Simulation summary

We ran DFT-r2SCAN on In6GaAs7 [I-4m2, #119] and found that its lattice constant a is 4.272 Å and its lattice constant c is 42.41 Å. We ran SevenNet-l3i5 (machine-learned potential) on a neutral vacancy on the Pt sublattice (VPt) (site 2 of 4) in La2MnPt9 [P4/mmm, #123] (24-atom host supercell, chemical potentials taken from the elemental phases) and found that its defect formation energy is 0.52 eV. We ran PET-MAD-S 1.6 (machine-learned potential) on dicopper tin trisulfide (Cu2SnS3) [Cmc21, #36] and found that its volume is 20.0 Å³ per atom. In the lab, Cu2SnS3 (Cc) shows a volume of 20.11 Å³/atom (diffraction). We ran DFT-PBEsol on Pb4Se3Te [P21/m, #11] and found that its volume is 29.5 Å³ per atom. We ran DFT-r2SCAN on Sr2IrO4 [I4/mmm] and found that its lattice constant a is 3.930 Å, its lattice constant c is 12.67 Å, its density is 7.321 g/cm³, its mean distance to the nearest neighbour is 2.125 Å and its mean distance from Sr to its 9 nearest neighbours is 2.707 Å. Measurements on it find a = 3.89, c = 12.92 Å (K2MgF4 type). We ran v2-sregTM on a neutral vacancy on the H sublattice (VH) in K2H6SnO6 [R-3, #148] (60 atoms per supercell) and found that its net spin moment of the cell is 1.001 μB and its largest spin moment on one atom is 0.675 μB. We ran DFT-r2SCAN on Sr4Ca4La8In15Sn [R3m, #160] and found that its density of states within about 0.4 eV of the Fermi level is 0.607 states/eV per atom. When BaIrNiSi2(100) [I-4m2, #119] (slab thickness = 8.0 Å) is calculated with OFR2, the density of states within about 0.2 eV of the Fermi level is 0.519 states/eV per atom. We ran DFT-PBEsol on Ti2Ge(10-10) [P-62m, #189] (slab thickness = 17.9 Å) and found that its density of states within about 0.2 eV of the Fermi level is 0.882 states/eV per atom. We ran DFT-HSE06 on Ca2Ir2Ni [Immm, #71] and found that its density of states within about 0.2 eV of the Fermi level is 0.295 states/eV per atom. When Sc2Ag2Ti2Se7S [Cm] is calculated with DFT-PBEsol, the volume is 22.5 Å³ per atom. When HgZnO2 [R-3m, #166] is calculated with DFT-PBEsol, the mean electron mass is 0.33 electron masses. When Fe2Co2Ge [R-3m, #166] is calculated with DFT-PBEsol, the energy of formation is -0.14 eV per atom. When zircon-type holmium orthovanadate(100) (slab thickness = 7.1 Å) is calculated with DFT-PBEsol (remark: doubtful), the theoretical band gap is 0.72 eV. When bulk HoVO4 (I41/amd) is measured, the band gap is 3.79 eV (optical absorption). When a 2D sheet of hafnium disulfide (HfS2) [R-3m, #166] (1-layer slab) is calculated with rVV10, the ionization potential is 6.54 eV. When a neutral vacancy on the P sublattice (VP) (site 2 of 2) in In3Ga5P2As6 [P1, #1] (32-atom host supercell, chemical potentials taken from the elemental phases) is calculated with DFT-HSE06 (remark: doubtful: it includes the strain energy of another functional's geometry), the defect formation energy is 3.03 eV. When Mg4LaIr2(100) [P42/mnm, #136] (slab thickness = 4.2 Å) is calculated with DFT-r2SCAN, the surface energy is 1.20 J/m². When Cu2As2ClF9 [P1, #1] (widely separated impurity pair) is calculated with DFT (LDA) (remark: not the ground state; doubtful: it includes the strain energy of another functional's geometry), the interaction energy of the pair (negative for attraction) is -0.074 eV. We ran DFT-r2SCAN on CsAlTe2(100) [C2/c, #15] (slab thickness = 11.1 Å) and found that its ionization potential is 4.66 eV. We ran DFT-HSE06 on a thin (101)-oriented layer of Ti5Sb3 (≈7-Å-thick layer) and found that its theoretical band gap is 0.00 eV. We ran DFT-PBEsol on VRh2Ga [P4/mmm, #123] and found that its lowest optical phonon at the zone centre (negative if imaginary) is 116.2 cm⁻¹. We ran PET-MAD-S 1.6 (machine-learned potential) on KRhSe2(11-20) [P-3m1, #164] (slab thickness = 9.6 Å) and found that its surface energy is 0.74 J/m². We ran DFT-PBEsol on a Se substitutional on N (SeN) (site 1 of 6) in HfZr4TiN6 [P3m1, #156] (on 1 of 18 sublattice sites) and found that its substitution energy is 3.43 eV. We ran DFT-PBEsol on V5W3 [Cmmm, #65] and found that its volume is 14.0 Å³ per atom. We ran PET-OMAD-S (machine-learned potential) on SrPtAl3 [Fmm2] and found that its shear modulus (Hill average) is 32.50 GPa, its Young's modulus (Hill average) is 84.97 GPa, its Poisson's ratio (Hill average) is 0.307, its longitudinal speed of sound in a polycrystal is 4.446 km/s, its transverse speed of sound in a polycrystal is 2.345 km/s and its elastic Debye temperature is 285.5 K. When NbPd [P4/mmm, #123] is calculated with DFT-HSE06, the theoretical band gap is 0.00 eV. When the (11-20) surface of MgZn3Se3Te [R3m] (6.2 Å film) is calculated with DFT-HSE06, the theoretical smallest direct gap is 2.916 eV. We ran DFT-HSE06 on a neutral vacancy on the As sublattice (VAs) (5-fold site) in Sr2Cu4GeAs3 [P-4m2, #115] (30 atoms per supercell) and found that its density of states within about 0.4 eV of the Fermi level is 0.258 states/eV per atom. We ran MS0 on LiAuS2(100) [C2/m, #12] (slab thickness = 16.8 Å) and found that its electron affinity is 5.32 eV. We ran DFT-HSE06 on a Pb substitutional on Ag (PbAg) (6-fold site) in BaAg2Bi2 [P-1, #2] (on 1 of 12 sublattice sites) and found that its substitution energy is 0.56 eV. We ran OFR2 on the (10-10) surface of Nb2V3Fe [P63/mmc] (12.9 Å film) and found that its work function is 4.21 eV. When Y3Ag3Al7Ge [P-1, #2] (middle dopant pair) is calculated with DFT-r2SCAN, the shortest distance between the two Ge atoms is 4.018 Å.